Simulation summary

At the MACE-MPA-0 (machine-learned potential) level, InTaF3 [Pm-3m, #221] shows a G_H of 13.49 GPa, an E_VRH of 38.84 GPa, an elastic constant C11 of 194.0 GPa, an elastic constant C12 of 63.51 GPa, an elastic constant C44 of 0.39 GPa and a highest phonon frequency at q = 0 for the cell used in the calculation of 466.7 cm⁻¹.

According to r2SCAN+SOC, VMgN2 [P63/mmc, #194] has an average DOS within approximately ±0.2 eV of the Fermi level of 0.180 states/eV per atom, a maximum site-projected spin moment of 0.921 Bohr magnetons and a highest atom-resolved orbital moment m_L in absolute value of 0.005 Bohr magnetons.

According to r2SCAN+D3(BJ), C9H5N [P-1] (-0.75% biaxial strain in the (001) plane) has a maximum first-shell bond length around hydrogen of 1.085 Å and an ε_zz (z normal to the (001) plane) of 0.546 %.

At the PET-OMAD-S (machine-learned potential) level, In3Pd2 [P-3m1, #164] ((10-10) biaxial strain, ε = -1%) shows an energy relative to the unstrained structure of 1.976 meV/atom and an average in-plane stress (σ_xx + σ_yy)/2 (tensile > 0) of -1.635 GPa.

According to r²SCAN, LuSr2SbO6 [C2/m, #12] has a 50th-percentile optical transition energy of 9.725 eV.

At the MACE-MPA-0 (machine-learned potential) level, TaNb2TiC4 [P2/m, #10] (+2.4% [100]/[010] shear strain) shows an energy relative to the unstrained structure of 3.947 meV/atom and a shear stress τ of 4.770 GPa.

At the MGGAC level, NiCe [Cmcm, #63] shows a computed energy gap of 0.00 eV. Experimentally, it has a band gap of 0 eV (a metal, no gap).

According to r²SCAN, RhW2Ti3 [I4/mmm, #139] (56% unlike-species pairs, I4/mmm ordering) has an average DOS within approximately ±0.4 eV of the Fermi level of 0.853 states/eV per atom.

According to HSE, Pt2VSnSe8 [P2/m, #10] (remark: doubtful: it includes the strain energy of another functional's geometry) has a formation enthalpy of -0.53 eV/atom.

At the GGA-PBEsol level, hcp Mg [P63/mmc, #194] ((0001) biaxial strain, ε = +3%) (remark: doubtful: the k-mesh, or the interpolation on it, may be too coarse) shows an energy relative to the unstrained structure of 8.099 meV/atom and an average in-plane stress (σ_xx + σ_yy)/2 (tensile > 0) of 2.264 GPa.

At the rVV10 level, C10H10FeN4O10 [P-1] (at 1.5 GPa) shows a computed energy gap of 0.28 eV.

According to GGA-PBEsol, Hg2Pb2SSe3 [P3m1, #156] (remark: without LO-TO splitting) has a highest Γ-point phonon frequency of 184 cm⁻¹.

At the PET-OMAD-S (machine-learned potential) level, AuYBa2O6 [P4/mmm, #123] (67% unlike-species pairs, P4/mmm ordering) shows a mean atomic volume of 14.9 Å³/atom.

At the HSE level, CdHgSSe [P3m1] shows a mean atomic volume of 27.5 Å³/atom.

At the GGA-PBEsol level, Zn3BeTe4 [P-4m2, #115] shows a computed energy gap of 1.65 eV.

At the MS0 level, Cr2Te2BrI [Pmm2, #25] (AFM, alternating (110) planes) (remark: doubtful: it includes the strain energy of another functional's geometry) shows an energy referenced to the state obtained from a ferromagnetic (FM) initial guess of 33.57 meV per Cr atom.

According to EAM (force field), Au2Cu2Ni5 [Immm, #71] ((001) biaxial strain, ε = -1%) has an energy relative to the unstrained structure of 1.643 meV/atom and an average in-plane stress (σ_xx + σ_yy)/2 (tensile > 0) of -2.147 GPa.

At the N12 level, Fe6Mn [C2/m, #12] (+3% [010] uniaxial strain, lateral dimensions fixed) (remark: not the ground state; doubtful) shows a computed energy gap of 0.00 eV.

At the WC level, InZr4SiC2 [P-6m2, #187] shows a formation enthalpy of -0.83 eV/atom.

At the r²SCAN level, Mg4NaBa3 [P4/mmm, #123] shows a formation enthalpy of 0.02 eV/atom.

According to PET-OMAD-S (machine-learned potential), BiPbRb [P63mc, #186] has a mean atomic volume of 41.4 Å³/atom.

At the r2SCAN+D3(BJ) level, C8H6O4S2W [P-1, #2] (at p = 1 GPa) (remark: doubtful: the cell isn't fully relaxed) shows a computed energy gap of 1.83 eV.

According to HSE12s, Ti2Zr2S7Se [Cm, #8] (at p = 4 GPa) has a computed energy gap of 0.25 eV.

At the GGA-PBEsol level, Ni2Cu2YLa [P-3m1, #164] shows a formation enthalpy of -0.26 eV/atom.

At the HSE level, CoRh2Ge [I4/mmm, #139] shows a net magnetic moment μ of 0.59 μB/atom.

According to r²SCAN, InNiY [P-62m, #189] ((10-10) biaxial strain, ε = +3%) has an average DOS within approximately ±0.2 eV of the Fermi level of 0.758 states/eV per atom and an average in-plane stress (σ_xx + σ_yy)/2 (tensile > 0) of 3.610 GPa.

At the PET-OMat-S (machine-learned potential) level, Ga2InZn3Co8Ti2 [I4/mmm, #139] shows a lowest optical phonon frequency at Γ (imaginary shown as negative) of 111.4 cm⁻¹.

According to GGA-PBEsol, KSeO4 [P-1] has an a-axis length of 5.299 Å, a unit-cell parameter b of 6.090 Å, a c of 7.001 Å, a density of 2.882 g cm⁻³ and a mean NN distance of 1.779 Å.

At the r2SCAN+rVV10 level, SrGe2I6 [C2/m, #12] shows an a-axis length of 18.61 Å, a unit-cell parameter b of 4.380 Å, a c of 8.838 Å, a density of 4.676 g cm⁻³, a mean NN distance of 3.029 Å and a lattice parameter β (conventional cell) of 101.4 deg.

According to GGA-PBEsol, CdK2Cl4 [C2/m, #12] (remark: without LO-TO splitting) has a highest Γ-point phonon frequency of 236 cm⁻¹.

At the HSE06+D3 level, 1T-HfS2 (uniaxial [0001] strain of +1%) shows an effective mass of electrons of 0.58 mₑ.

At the WC level, RhGa2 [P4/mmm] shows an average DOS within approximately ±0.2 eV of the Fermi level of 0.489 states/eV per atom and an average electron speed at the Fermi level of 6.515 10⁵ m/s.